First-principles data

carbon (C) [Fd$\bar{3}$m, #227], under biaxial strain of -1% in the (001) plane by HSE06@PBE -> calculated E$_{g}$ 5.2 eV; vs expt.: C (diamond, Fd-3m): band gap = 5.45 eV (undoped)
Mo$_{3}$Si$_{5}$C$_{8}$ [P3m1, #156], under biaxial strain of +2% in the (10$\bar{1}$0) plane by optB86b-vdW -> electronic DOS in a window of about ±0.4 eV centered on the Fermi energy 0.407 states/eV per atom
double perovskite BiNaCs$_{2}$I$_{6}$, under biaxial strain of -0.75% in the (111) plane by GLLB-SC -> calculated direct gap E$_{g}$,dir 4.234 eV
NbTaK$_{2}$O$_{6}$ [Pm, #6], (001) biaxial strain, ε$_{∥}$ = -2.25%, ε$_{⊥}$ = 0 by PET-MAD-S 1.6 (machine-learned potential) (remark: without LO-TO splitting) -> highest Γ-point phonon frequency 805 cm⁻¹
Pt$_{2}$SSe [P$\bar{6}$m2, #187] by GGA-PBE -> V/N 18 Å³/atom
ZnMgTe$_{2}$ [Pm, #6] by GGA-PBE -> V/N 32 Å³/atom
ZrHf$_{2}$GeO$_{8}$ [Cm, #8] by GGA-PBEsol -> V/N 14 Å³/atom
Li$_{2}$AsBiO$_{6}$ [R3, #146] by GGA-PBEsol -> V/N 11 Å³/atom
Ti$_{2}$HfN$_{3}$ [P$\bar{3}$m1, #164] by MACE-MPA-0 (machine-learned potential) -> V/N 10 Å³/atom
PdFeSi$_{4}$ [R$\bar{3}$m, #166], (0001) biaxial strain, ε$_{∥}$ = -2.25%, ε$_{⊥}$ = 0 by GGA-PBEsol -> electronic DOS in a window of about ±0.2 eV centered on the Fermi energy 0.340 states/eV per atom, strain energy 16.79 meV atom⁻¹, avg. in-plane stress (+ = tension) -9.129 GPa
In$_{3}$P$_{2}$Sb [P3m1, #156] by GGA-PBE -> V/N 30 Å³/atom
Ti$_{2}$N$_{2}$O [Cmc2$_{1}$, #36], under biaxial strain of +0.75% in the (010) plane by GGA-PBEsol -> unit cell dimension a 10.10 Å, b-axis length 5.912 Å, cell parameter along the c axis 5.467 Å, calculated density 2.843 g/cc, nearest-neighbor distance averaged over all atoms 1.845 Å, shortest O–neighbor distance in the first coordination shell 1.816 Å
Ge$_{2}$Si [P3m1, #156], under biaxial strain of +4.5% in the (0001) plane by rev-vdW-DF2 -> V/N 24 Å³/atom
trigonal platinum dibismuthide [P31m, #157] by GGA-PBE -> electronic DOS in a window of about ±0.2 eV centered on the Fermi energy 0.404 states/eV per atom, E − E(Pa$\bar{3}$) 25.10 meV atom⁻¹
cobalt aluminide (CoAl) [Pm$\bar{3}$m, #221], lattice fixed to that of RhAl by GGA-PBE -> elastic stiffness coefficient c$_{44}$ 83.66 GPa, highest spin moment of any atom 0.084 μB, Poisson's ratio (Voigt–Reuss–Hill average) 0.210, longitudinal wave velocity of the polycrystalline aggregate 5.569 km s⁻¹, isotropic aggregate V$_{S}$ 3.373 km s⁻¹, Debye temperature Θ$_{D}$ from the average sound velocity 466.0 K; vs expt.: unstrained CoAl (Pm-3m): Debye temperature = 630 K (calorimetric, adiabatic low-temperature calorimetry)
PbSc$_{3}$C [Pm$\bar{3}$m, #221] by PET-MAD-S 1.6 (machine-learned potential) -> shear modulus (VRH average) 68.83 GPa, Young's modulus (Voigt–Reuss–Hill average) 164.8 GPa, elastic stiffness coefficient c$_{11}$ 195.4 GPa, elastic stiffness coefficient c$_{12}$ 38.23 GPa, elastic stiffness coefficient c$_{44}$ 63.01 GPa, Poisson's ratio (Voigt–Reuss–Hill average) 0.197
Ni$_{2}$CoSi$_{6}$ [Immm, #71], (001) biaxial strain, ε$_{∥}$ = +3%, ε$_{⊥}$ = 0 by PET-OMat-S (machine-learned potential) -> strain energy 23.45 meV atom⁻¹, avg. in-plane stress (+ = tension) 9.092 GPa
Mn$_{3}$S$_{4}$ [Fd$\bar{3}$m, #227] by PET-OMat-S (machine-learned potential) (remark: not the ground state) -> heat of formation -0.6 eV per atom
NbZrHf$_{2}$O$_{8}$ [Amm2, #38] by GGA-PBEsol -> calculated density 8.608 g/cc, nearest-neighbor distance averaged over all atoms 2.051 Å, unit cell dimension a 3.556 Å, b-axis length 7.112 Å, cell parameter along the c axis 10.21 Å, ⟨d⟩ from the Nb site to its 4 NNs 2.031 Å
4H-germanium, under biaxial strain of +1.5% in the (10$\bar{1}$0) plane by Tersoff (force field) -> strain energy 5.391 meV atom⁻¹, avg. in-plane stress (+ = tension) 2.484 GPa
LAO (LaAlO$_{3}$) [Imma, #74], uniaxial strain ε = +2% along [001] by GGA-PBEsol -> longest La–neighbour distance in the first coordination sphere 3.004 Å, average lateral strain -0.440 %
Ti$_{3}$NbSi$_{4}$ [Pmmm, #47] by r²SCAN -> unit cell dimension a 3.580 Å, b-axis length 3.795 Å, cell parameter along the c axis 8.688 Å, calculated density 4.907 g/cc, nearest-neighbor distance averaged over all atoms 2.609 Å
Heusler Co$_{2}$MnGe by WC -> calculated E$_{g}$ 0.0 eV; vs expt.: band gap = 0 eV (L21 Heusler, metallic, no gap)
bcc iron [Im$\bar{3}$m, #229], relaxed from Fmmm by TPSS -> electronic DOS in a window of about ±0.2 eV centered on the Fermi energy 1.002 states/eV per atom, average band velocity magnitude at E$_{F}$ 3.703 10⁵ m/s, spin polarization around the Fermi energy 16.75 %, highest spin moment of any atom 2.411 μB; vs expt.: ordered moment = 2.2 μB (for Fe, neutron scattering)